First-principles data

[B3LYP] S3 Zr1 [P2_1/m, No. 11] (remark: it relaxed far from the starting structure): calculated band gap = 2.5 eV; vs experimental value: optical gap 2.17 eV (monoclinic, single crystal, optical transmission)
[DD-RSH-CAM] Tl4PbTe3 [I4/mcm], on the r2SCAN+rVV10 structure: calculated least direct gap = 0.19 eV; vs experimental value: band gap 0.19 eV (tetragonal, single crystal, ellipsometry / UV-vis diffuse reflectance)
[r2SCAN+rVV10] pyrochlore Nd2Zr2O7: volume = 14 Å³ per atom; vs experimental value: volume 13.86 Å³/atom (diffraction)
[HSE06+D3] inverse spinel MgIn2S4 [Imma, No. 74]: volume = 21 Å³ per atom; vs experimental value: MgIn2S4 (Fd-3m): volume 21.80 Å³/atom (diffraction)
[rVV10] PrRu4P12 [Im-3]: isotropic shear modulus = 96.3 GPa, isotropic Young's modulus = 238 GPa, isotropic Poisson's ratio = 0.235, elastic constant C11 = 274 GPa, elastic constant C12 = 87.0 GPa, elastic constant C13 = 87.0 GPa
[vdW-DF3-opt2] pyrite-type MnTe2: lattice constant a = 6.500 Å; vs experimental value: a = 6.952 Å (pyrite type)
[PBE+D3] gillespite I (BaFeSi4O10) (remark: D3 may have made this false): spin moment of Fe = 3.31 μB
[PBE+D3] Ge1 Li2 O5 Ti1 [P4/nmm, No. 129]: volume = 11 Å³ per atom
[revTPSS] B4 O7 Pb1 [Pmn2_1, No. 31]: volume = 9 Å³ per atom; vs experimental value: volume 8.58 Å³/atom (293 K, diffraction)
[BEEF-vdW] Ba1 F4 Mg1 [Cmc2_1, No. 36]: formation energy = -3.9 eV per atom
[B3LYP] marcasite-type OsP2 [Pnnm]: lattice constant a = 5.134 Å, lattice constant b = 5.963 Å, lattice constant c = 2.982 Å; vs experimental value: a = 5.101, b = 5.902, c = 2.918 Å (on the paper's own axes)
[DFT-LDA] orthorhombic CuGeO3 [Pmma]: static dielectric constant = 11
[HSE06+D3] CsCl-type ScPd: formation energy = -1.0 eV per atom; vs experimental value: formation enthalpy -0.926 eV/atom
[HSEsol] delafossite CuGaO2 (remark: the highest of several in any direction): LO phonon at Γ = 785 cm⁻¹
[GGA-PBE] Fe3 P1 [I-4, No. 82]: elastic constant C33 = 295 GPa, elastic constant C44 = 90.2 GPa, elastic constant C66 = 97.0 GPa
[revPBE+D3] molybdite (MoO3) (remark: D3 may have made this false): calculated band gap = 2.0 eV; vs experimental value: band gap 3.2 eV (orthorhombic alpha-MoO3)